How well do first-principles methods describe Tm2Te4SO14 (P-1)?

### Volume
| source | value | notes |
|---|---|---|
| DFT-r2SCAN | 14.07 Å³/atom | calculated |
| lab | 14.01 Å³/atom | 100 K, diffraction |